NaLiHgSiSe4 in I-4
functional: r2SCAN+D3(BJ)-ATM
static permittivity: 11.3

Cs2GeF2Cl4 in I4/mmm
functional: r²SCAN
static permittivity: 5.8

strontium dialuminate (SrAl4O7) in C2/c, biaxially strained by +2% in the (001) plane
functional: PBEsol
static permittivity: 10.4

ordered BaGaTa0.5Nb0.5O5 in P-1, biaxially strained by +1.2% in the (001) plane
functional: r²SCAN
static permittivity: 30.0

KCdSbBrCl5 in P1
functional: r²SCAN
static permittivity: 12.2

ordered Mg0.2Cd0.2Zn0.6S in R3m, biaxially strained by -1% in the (0001) plane
functional: PBEsol
static permittivity: 8.6

hexagonal dilithium peroxide, biaxially strained by -1% in the (11-20) plane
functional: PBEsol
static permittivity: 9.0

rock-salt CaO in Fm-3m, +0.8% biaxial strain in the (111) plane
functional: LDA
static permittivity: 15.2
lab value: unstrained CaO (Fm-3m): static permittivity = 11.8 (283 K, dielectric measurement at 2 MHz)

LaLuCu2O2Se2 in P4mm, biaxially strained by +1% in the (100) plane
functional: PBEsol
remark: doubtful
static permittivity: 22.4

alpha-calcium difluoride
functional: r2SCAN+D3(BJ)-ATM
static permittivity: 7.1
lab value: static permittivity = 6.76 (at 100 kHz)

NaCa2InBr6 in R3
functional: PBEsol
static permittivity: 9.0

MoN2 in P6422
functional: r2SCAN+D3(BJ)
remark: doubtful
static permittivity: 52.1